DFT results

ordered W$_{0.5}$Mo$_{0.5}$S$_2$, 2D sheet, uniaxial ΔL/L$_0$ = +0.75% along the in-plane direction orthogonal to a shortest lattice vector by DFT (r2SCAN) -> ionization potential 5.99 eV
gallium nitride GaN in P$\bar{6}$m2, no. 187 by GFN1-xTB (tight binding) -> volume 11.7 Å³ per atom [expt.: GaN (P63mc): volume 11.52 Å³/atom (diffraction)]
Sb in Pm$\bar{3}$m, no. 221 by PW91+SOC (remark: doubtful) -> density of states within about 0.2 eV of the Fermi level 0.515 states/eV per atom
tin zinc oxide SnZnO$_2$, 2D sheet by DFT-PBE (remark: doubtful) -> ionization potential 6.41 eV
LaIr5 in P6/mmm by DFT-PBEsol -> volume 17.5 Å³ per atom [expt.: volume 17.68 Å³/atom (diffraction)]
lead tin selenide Pb$_4$Sn$_3$Se$_7$ in R$\bar{3}$m, no. 166, R$\bar{3}$m chemical order, 14% hetero-pairs by DFT (LDA) -> energy relative to the R-3m order with 43% unlike pairs -1.176 meV/atom
tetragonal TiBaO$_3$ by DFT-PBE -> formation energy -3.07 eV per atom [expt.: formation enthalpy -3.4405 eV/atom (298 K)]
CdF2, sheet by RPBE -> lowest optical phonon at the zone centre (negative if imaginary) 243.0 cm⁻¹